Computed values

formula, space group, system, method, remark, result, lab value
HfMoO5, I4mm, -, r2SCAN meta-GGA, -, unit-cell edge length a 5.265 Å; c 9.592 Å; crystallographic density D_x 4.426 g/cc; average nearest-neighbor distance ⟨d_NN⟩ 1.856 Å, -
orthorhombic MnCoPdNi, "Pmmm, orthorhombic", -, r2SCAN meta-GGA, -, "near-Fermi-level density of states (DOS, window half-width ≈ 0.2 eV) 0.540 states/eV per atom; spin polarization P close to the Fermi level -49.33 %; largest atomic spin magnetic moment 3.708 μ_B", -
trigonal Co7Pd3, "P3m1, trigonal", +1% uniaxial strain along [1-100], MEAM (force field), -, energy relative to the unstrained structure 0.845 meV atom⁻¹; uniaxial tensile stress (negative in compression) 2.180 GPa, -
Y2InAlN4, P2/m, -, DFT (PBEsol), -, wavenumber of the lowest-lying optical phonon at the Brillouin zone centre (negative if imaginary) 34.94 cm-1; mean clamped-ion dielectric constant 8.338; long-wavelength refractive index n_∞ averaged over polarisation directions 2.888, -
trigonal TiTa2V5C4, "P3m1, trigonal", -4.5% biaxial strain in the (0001) plane, DFT (PBE), -, "near-Fermi-level density of states (DOS, window half-width ≈ 0.4 eV) 0.565 states/eV per atom; energy relative to the unstrained structure 82.71 meV atom⁻¹; average of the two in-plane principal stresses (tension taken as positive) -26.62 GPa", -
tetragonal Sr2TiMnO6, "P4/mmm, tetragonal", at 4 GPa, DFT (PBEsol), not the ground state, volumetric strain -2.037 %, -
monoclinic InGaSnO5, "P2/m, monoclinic", "-4.5% biaxial strain in the (001) plane, other dimensions held", DFT (PBE), -, energy relative to the unstrained structure 63.77 meV atom⁻¹; average of the two in-plane principal stresses (tension taken as positive) -18.02 GPa, -
hexagonal SiC, "P63/mmc, hexagonal", -, DFT-LDA, -, volume 14.1 Å^3/atom, "SiC (27-layer polytype, R3m): volume 10.34 Å³/atom (diffraction)"